{"formula": "AuRbSe", "sg": "Cmcm, No. 63", "case": "under biaxial strain of +4.5% in the (001) plane", "xc": "DFT (LDA)", "volume [A^3/atom]": 31.1, "expt.": "unstrained AuRbSe (Cmcm): volume = 31.76 Å³/atom (diffraction)"}
{"formula": "SrMnPb2", "sg": "I4/mmm", "xc": "MACE-MPA-0 (machine-learned potential)", "remark": "not the ground state", "volume [A^3/atom]": 30.7}
{"formula": "PbMn", "sg": "P2_13, No. 198", "xc": "SCAN", "remark": "doubtful: it includes the strain energy of another functional's geometry", "heat of formation [eV/atom]": 0.32}
{"formula": "Sn4SiGe3", "sg": "P3m1", "case": "+3.6% shear strain between [0001] and [11-20]", "xc": "PET-OMat-S (machine-learned potential)", "E_strained − E_unstrained [meV per atom]": 2.723, "shear component of the stress tensor [GPa]": 0.842}
{"formula": "boron antimonide", "sg": "P-6m2, No. 187", "xc": "MACE-MPA-0 (machine-learned potential)", "remark": "doubtful: it includes the strain energy of another functional's geometry", "heat of formation [eV/atom]": 0.74}
{"formula": "ordered Sc0.5In0.5N", "sg": "P4/mmm, No. 123", "xc": "DFT-PBEsol", "heat of formation [eV/atom]": -0.90}
{"formula": "Fe4InNaO8", "sg": "F-43m, No. 216", "xc": "DFT-PBEsol", "remark": "not the ground state", "heat of formation [eV/atom]": -1.26}
{"formula": "YFe6Ga6", "sg": "Immm", "case": "on the lattice of HfFe6Ga6", "xc": "DFT-PBE", "density of states N(E) averaged over approximately EF ± 0.4 eV [states/eV per atom]": 0.521, "spin polarization near EF [%]": -24.14, "max. atomic spin moment ms [Bohr magnetons]": 1.861, "expt.": "unstrained YFe6Ga6 (alloy, I4/mmm): ordered moment = 1.68 μB (for Fe, 15 K, neutron powder diffraction)"}